Within hybrid DFT (HSE06), SnHgAg2Te4 (space group I-42m, No. 121) (remark: without spin-orbit coupling) is found to have a calculated band gap Eg of 0.26 eV.

Within DFT (r2SCAN), hexagonal dilithium peroxide is found to have a calculated band gap Eg of 2.84 eV. Experiment gives it an optical gap of 3.0 eV (powder, 295 K, UV/Vis diffuse reflectance).

MnCs2Te2 (space group Ibam, No. 72) was studied in DFT (r2SCAN), where its calculated band gap Eg equals 2.56 eV.

Lu2W3O12 (space group Pbcn) was studied in r2SCANh, where its calculated band gap Eg equals 6.05 eV.

Cu3TaTe4 (space group P-43m) was studied in DD-RSH-CAM with spin-orbit coupling, where its calculated band gap Eg equals 1.82 eV.

Bi4Ta2O11 (space group P-1) was studied in hybrid DFT (HSE06), where its calculated band gap Eg equals 4.07 eV.

Ca5PN5 (space group Pbcm, No. 57) was studied in hybrid DFT (HSE06), where its calculated band gap Eg equals 2.94 eV.

Within r2SCANh, LuKO2 (space group R-3m, No. 166) is found to have a calculated band gap Eg of 5.21 eV.